Simulation summary

With r2SCAN, we obtain for ruthenium cobalt nickel silicide (RuCoNiSi₆) in P3m1 an atomic volume of 13.4 A^3/atom.
Calculations on AuCu3-type lanthanum tristannide with r2SCAN yield an atomic volume of 27.6 A^3/atom. As measured, LaSn3 (Pm-3m) has a volume of 27.34 Å³/atom (diffraction).
With MEAM (force field), we obtain for Co in Fm-3m an atomic volume of 11.1 A^3/atom. When it is measured, the volume is 11.13 Å³/atom (291 K, diffraction).
Calculations on gallium aluminum nitride (Ga₂AlN₃) in P3m1 (P3m1 order with 33% unlike pairs) with PET-OMAD-S (machine-learned potential) yield an atomic volume of 11.1 A^3/atom.
Calculations on WGeSi in Pm (+2% biaxial strain in the (001) plane) with PBE yield an atomic volume of 15.0 A^3/atom.
With SevenNet-l3i5 (machine-learned potential), we obtain for LaLuNb2O8 in C2 an atomic volume of 13.2 A^3/atom.
Calculations on Fe3Co2Pd2 in R3m (-3.6% uniaxial strain along [0001]) with EAM (force field) yield an atomic volume of 12.3 A^3/atom.
Calculations on eta-N₃Ta₂ with PBEsol yield an atomic volume of 9.8 A^3/atom.
With SevenNet-l3i5+D3(BJ) (machine-learned potential), we obtain for rhombohedral LaAlO3 in R-3c (+2% uniaxial strain along [0001]) an atomic volume of 11.0 A^3/atom. In the lab, unstrained LaAlO3 (R-3c) shows a volume of 10.85 Å³/atom (diffraction).
With PBEsol, we obtain for ordered Hf₀.₂₅Ti₀.₇₅N in C2/m (-1.2% biaxial strain in the (100) plane) an atomic volume of 9.7 A^3/atom.
Calculations on Pd4GeSi3 in R3 with PBEsol yield an atomic volume of 14.4 A^3/atom.
With PBE, we obtain for the Y-Au-Cd compound Y₆AuCd in Pm3̄ (at 6 GPa) an atomic volume of 25.3 A^3/atom.
Calculations on AlAsBiIn in P3m1 with PBE+D3 yield an atomic volume of 30.3 A^3/atom.
Calculations on sphalerite-type copper(I) fluoride with r2SCAN yield an atomic volume of 13.7 A^3/atom.
With PW91, we obtain for bcc technetium an atomic volume of 14.6 A^3/atom. Experimentally, Tc (P63/mmc) has a volume of 14.30 Å³/atom (diffraction).
Calculations on Hg₃Mg₃S₄Se₂ in Cm with SevenNet-l3i5 (machine-learned potential) yield an atomic volume of 22.7 A^3/atom.